First-principles data

Task: estimate the PET-OMat-S (machine-learned potential) result for HfVO4 [No. 26].
Answer: volume per atom 18.6 Å³ per atom

Q: What does PET-OMAD-S (machine-learned potential) give for ordered TaAs0.5P0.5 [No. 7]?
A: The volume per atom is 16.3 Å³ per atom.

Q: What does MACE-MPA-0+D3(BJ) (machine-learned potential) give for GeCrTe3 [No. 148]?
A: The volume per atom is 26.7 Å³ per atom.
In experiments on it, the volume is 27.36 Å³/atom (270 K, diffraction).

Q: What does SevenNet-0 (machine-learned potential) give for Zr2Fe [No. 140]?
A: The volume per atom is 18.8 Å³ per atom.
In experiments on it, the volume is 19.01 Å³/atom (diffraction).

Task: estimate the DFT (r2SCAN) result for ordered Si2.5Ge0.5N4 [No. 82].
Answer: volume per atom 9.8 Å³ per atom

Task: estimate the DFT-PBEsol result for VMnAlB2 [Amm2].
Answer: volume per atom 9.4 Å³ per atom

Task: estimate the DFT-PBEsol result for HfZr7C5N3 [No. 8].
Answer: volume per atom 12.3 Å³ per atom

Q: What does PET-OMAD-S (machine-learned potential) give for silver antimony telluride (AgSbTe2) [No. 166]?
A: The volume per atom is 27.0 Å³ per atom.
When AgSbTe2 (P4/mmm) is measured, the volume is 27.91 Å³/atom (293 K, diffraction).

Q: What does SevenNet-0 (machine-learned potential) give for Bi3YLu2O9 [P31m]?
A: The volume per atom is 14.4 Å³ per atom.

Q: What does DFT-PBEsol give for tantala (Ta2O5) [No. 59]?
A: The volume per atom is 13.8 Å³ per atom.
Measurements on Ta2O5 (Pmmm) find a volume of 12.73 Å³/atom (diffraction).

Q: What does PBE+D3(BJ) give for NbSSe [No. 186]?
A: The volume per atom is 19.4 Å³ per atom.

Q: What does DFT-PBE give for cubic cadmium fluoride?
A: The volume per atom is 13.7 Å³ per atom.
When it is measured, the volume is 13.03 Å³/atom (diffraction).

Task: estimate the DFT-PBEsol result for Zr2HfPbSi2O12 [No. 5].
Answer: volume per atom 20.7 Å³ per atom

Q: What does DFT-PBEsol give for ε-Ag3Sn [Pmmn]?
A: The volume per atom is 18.2 Å³ per atom.
In the lab, it shows a volume of 18.49 Å³/atom (diffraction).

Task: estimate the MACE-MPA-0 (machine-learned potential) result for β-zirconium monosilicide [No. 63].
Answer: volume per atom 17.6 Å³ per atom
When ZrSi (Cmcm) is measured, the volume is 17.49 Å³/atom (diffraction).

Task: estimate the MACE-MPA-0 (machine-learned potential) result for GeZrO4 [No. 11].
Answer: volume per atom 11.9 Å³ per atom
Experiment gives GeZrO4 (I41/a) a volume of 10.41 Å³/atom (diffraction).

Q: What does revPBE give for NaLiSeS [No. 156]?
A: The volume per atom is 22.7 Å³ per atom.

Q: What does PET-OMAD-S+D3(BJ) (machine-learned potential) give for Bi2Sb2STeSe4 [No. 6]?
A: The volume per atom is 26.2 Å³ per atom.

Q: What does PET-OMat-S (machine-learned potential) give for orthorhombic platinum silicide [No. 62]?
A: The volume per atom is 15.3 Å³ per atom.
In experiments on it, the volume is 14.79 Å³/atom (diffraction).

Task: estimate the DFT (r2SCAN) result for chalcostibite copper antimony disulfide [No. 62].
Answer: volume per atom 21.0 Å³ per atom
As measured, it has a volume of 20.69 Å³/atom (diffraction).

Q: What does rev-vdW-DF2 give for NbSnS2Se2 [No. 8]?
A: The volume per atom is 23.9 Å³ per atom.

Task: estimate the PET-OMat-S (machine-learned potential) result for ordered Ga0.5Al0.5P [No. 160].
Answer: volume per atom 20.9 Å³ per atom

Q: What does rev-vdW-DF2 give for Sc2Ge2S5 [No. 164]?
A: The volume per atom is 20.7 Å³ per atom.

Q: What does DFT (r2SCAN) give for NbVO5 [No. 8]?
A: The volume per atom is 13.1 Å³ per atom.

Task: estimate the DFT (r2SCAN) result for Hf4TaVNb2N8 [Fmm2].
Answer: volume per atom 10.9 Å³ per atom

Q: What does PET-MAD-S 1.6 (machine-learned potential) give for Si3As3N [No. 176]?
A: The volume per atom is 20.5 Å³ per atom.

Q: What does PBE+D3(BJ) give for V2PAsS6 [Cm]?
A: The volume per atom is 19.3 Å³ per atom.

Q: What does SevenNet-0 (machine-learned potential) give for Cu3Mg2CdP4 [No. 111]?
A: The volume per atom is 18.1 Å³ per atom.

Task: estimate the PET-MAD-S 1.6 (machine-learned potential) result for YScN2 [No. 123].
Answer: volume per atom 13.1 Å³ per atom

Task: estimate the DFT (LDA) result for ordered NiGe0.5Si0.5 [No. 11].
Answer: volume per atom 12.2 Å³ per atom

Task: estimate the SevenNet-l3i5+D3(BJ) (machine-learned potential) result for AlGaO3 [R3c].
Answer: volume per atom 9.2 Å³ per atom

Q: What does PET-OMat-S (machine-learned potential) give for HfZrC2 [R-3m]?
A: The volume per atom is 12.8 Å³ per atom.